Computed values

Formula, Symmetry, Case, Theory, Remark, Result, experimental value
SrHfP2, R-3m, at 1 GPa, PBEsol, -, min. optical phonon freq. at Γ (imag. as negative) 110.5 cm^-1, -
CdMgSSe, "P3m1, #156", -, WC, -, V/N 25.3 A^3/atom, -
ZnSnO₂, "P4mm, #99", -, LDA, -, direction-averaged hole mass mh (harmonic mean) 1.253 m_0, -
NbTiO₄, "Pc, #7", -, PBEsol, -, V/N 9.8 A^3/atom, -
ZnP4, P41212, -, PBEsol, -, conduction-band effective mass 0.54 m_0, -
Ta₂NbWC₄, "R3m, #160", +1.5% [11̄00]/[112̄0] shear strain, PBEsol, -, density of states within about 0.2 eV of the Fermi energy 0.347 states/eV per atom; strain energy 1.600 meV/atom; τ_shear 3.184 GPa, -
beta1-divanadium hydride, -, (001) plane strained biaxially by -1.5%, PBE, -, distance from H to its farthest first-shell neighbor 1.799 angstrom; relative change in the (001) interplanar spacing 1.603 %, -
LuIn3O6, R3, -, SevenNet-0+D3(BJ) (machine-learned potential), -, min. optical phonon freq. at Γ (imag. as negative) 113.0 cm^-1, -
Hg2SnS3, P-3m1, -, PBEsol, -, V/N 21.1 A^3/atom, -
LiMn₂N₂F₂, "Cm, #8", -, PBE, not the ground state, maximum spin magnetic moment on a single atom 3.763 Bohr magnetons; direction-averaged hole mass mh (harmonic mean) 6.158 m_0, -
B2 FeCo, -, -, PBE, -, lattice parameter along the a axis 2.842 angstrom; ρ 8.305 g cm⁻³; mean nearest-neighbor separation 2.461 angstrom, "a = 2.86 Å (wairauite), density 8.23 g/cm³ (wairauite, calculated from X-ray cell)"
CoNiSn₂, "Pmm2, #25", under uniaxial strain of -1.2% in the [100] direction, PBE, -, distance from Co to its farthest first-shell neighbor 3.052 angstrom; average Poisson strain 0.517 %, -
Nb2RuCu, P4/mmm, -, PBEsol, -, density of states within about 0.2 eV of the Fermi energy 0.811 states/eV per atom; avg. Fermi velocity vF 3.243 10⁵ m/s, -
CoNiSi2, Pmn21, -, rev-vdW-DF2, -, computed E_gap 0.00 eV, -
ordered Ge₀.₃₁₂₅Si₀.₆₈₇₅, "Pm, #6", (001) plane strained biaxially by +1%, GLLB-SC, -, conduction-band effective mass 0.28 m_0, -
zinc metavanadate, "C2, #5", (001) plane strained biaxially by +2.25%, PBE0, -, computed E_gap 4.82 eV, "unstrained ZnV2O6 (C2/m): band gap 2.09 eV (powder, diffuse reflectance)"